First-principles data

1. PtCu in P-6m2: r2SCAN meta-GGA shear modulus μ 77 GPa, Young's modulus 207 GPa
2. AlW3Te6 in Imm2, #44: r2SCAN+rVV10 shear modulus μ 41 GPa, Young's modulus 105 GPa
3. Cd2(OH)2ClF in Pmc21: r2SCAN+rVV10 shear modulus μ 14 GPa, Young's modulus 38 GPa
4. LuCuMg3S5 in Cmcm, #63: r2SCAN meta-GGA shear modulus μ 29 GPa, Young's modulus 78 GPa
5. YZrNi2 in Pmn21: r2SCAN meta-GGA shear modulus μ 33 GPa, Young's modulus 89 GPa
6. Sc7O6N2 in Fm-3m: r2SCAN meta-GGA shear modulus μ 129 GPa, Young's modulus 312 GPa
7. LiCdAlF6 in P6_322, #182: r2SCAN+rVV10 shear modulus μ 37 GPa, Young's modulus 98 GPa
8. GeV2MoO10 in P21: r2SCAN+U shear modulus μ 46 GPa, Young's modulus 109 GPa
9. Ti4GaAs in P-6m2: r2SCAN meta-GGA shear modulus μ 78 GPa, Young's modulus 195 GPa
10. Zr3N4 in R-3m, #166: GGA-PBEsol shear modulus μ 75 GPa, Young's modulus 200 GPa [experiment: Zr3N4 (Pnma): Young's modulus 171.5 GPa (film, mean of five paired hardness and modulus readings)]
11. MgSO4 in C2/m, #12: r2SCAN+rVV10 shear modulus μ 52 GPa, Young's modulus 134 GPa
12. BaPd2Sn in P6_3/mmc, #194: r2SCAN meta-GGA shear modulus μ 23 GPa, Young's modulus 61 GPa
13. LuHfTaN4 in P2_1, #4: r2SCAN meta-GGA shear modulus μ 134 GPa, Young's modulus 331 GPa
14. Ni3TeO6 in Ia-3: r2SCAN meta-GGA shear modulus μ 80 GPa, Young's modulus 208 GPa
15. TaWSe4 in P3m1, #156: r2SCAN+D4 shear modulus μ 30 GPa, Young's modulus 73 GPa
16. MoTe2O7 in P2_1/c, #14: r2SCAN+rVV10 shear modulus μ 23 GPa, Young's modulus 57 GPa